[r2SCAN meta-GGA] orthorhombic TaGa [Cmcm]: shear modulus = 79 GPa, Young's modulus = 207 GPa
[r2SCAN+rVV10] KRhGa2 [P4/nmm]: shear modulus = 10 GPa, Young's modulus = 25 GPa
[r2SCAN+U] cubic Li3VO4 [P-43m]: shear modulus = 41 GPa, Young's modulus = 104 GPa
[r2SCAN+rVV10] triclinic Cs7InAs8S16 [P1]: shear modulus = 10 GPa, Young's modulus = 24 GPa
[r2SCAN+rVV10] tetragonal Hf4Ge5Se5 [I4/mmm]: shear modulus = 60 GPa, Young's modulus = 150 GPa
[r2SCAN+rVV10] Tl2Nb4O11 [C2/c]: shear modulus = 63 GPa, Young's modulus = 167 GPa
[r2SCAN meta-GGA] monoclinic Y23AgAl8O48 [Pm]: shear modulus = 66 GPa, Young's modulus = 171 GPa
[r2SCAN+rVV10] MgAl2S4 [P-3m1]: shear modulus = 25 GPa, Young's modulus = 62 GPa
[r2SCAN+rVV10] trigonal Y5N4F2 [P-3m1]: shear modulus = 94 GPa, Young's modulus = 232 GPa
[r2SCAN meta-GGA] trigonal Pt3Ga2Si4 [P-3m1]: shear modulus = 31 GPa, Young's modulus = 88 GPa
[r2SCAN meta-GGA] ζ′-Ag2Ga: shear modulus = 28 GPa, Young's modulus = 76 GPa
[r2SCAN+rVV10] cubic CaGeO3 perovskite [Pm-3m]: shear modulus = 139 GPa, Young's modulus = 342 GPa; vs expt.: CaGeO3 (Pnma): shear modulus = 109.5 GPa (ultrasonic interferometry with synchrotron X-rays)
[r2SCAN meta-GGA] cubic Zr6TaAlC8 [Fm-3m]: shear modulus = 167 GPa, Young's modulus = 404 GPa
[r2SCAN meta-GGA] orthorhombic Mn5Co6Al [Cmmm]: shear modulus = 126 GPa, Young's modulus = 313 GPa
[r2SCAN meta-GGA] Nb3Te4 [P63/m]: shear modulus = 39 GPa, Young's modulus = 97 GPa
[r2SCAN meta-GGA] trigonal PmSmF6 [P321]: shear modulus = 56 GPa, Young's modulus = 146 GPa